trigonal Ba₃SrTa₂O₉ [P3̄m1], -1.5% isotropic strain within the (0001) plane | DFT-LDA | a-axis length: 5.785 Å | lattice parameter c: 7.690 Å | density: 7.492 g/cm^3 | mean nearest-neighbour distance: 2.152 Å | shortest O–X distance (X in the first shell): 1.893 Å | largest O–ligand distance in the first coordination shell: 2.090 Å [expt.: unstrained Ba3SrTa2O9 (P-3m1): a = 5.95, c = 7.47 Å (powder)]
monoclinic YSc₆InN₈ [C2/m], at p = 12 GPa | GGA-PBE | a-axis length: 10.09 Å | lattice constant b: 4.521 Å | lattice parameter c: 8.994 Å | density: 5.292 g/cm^3 | mean nearest-neighbour distance: 2.213 Å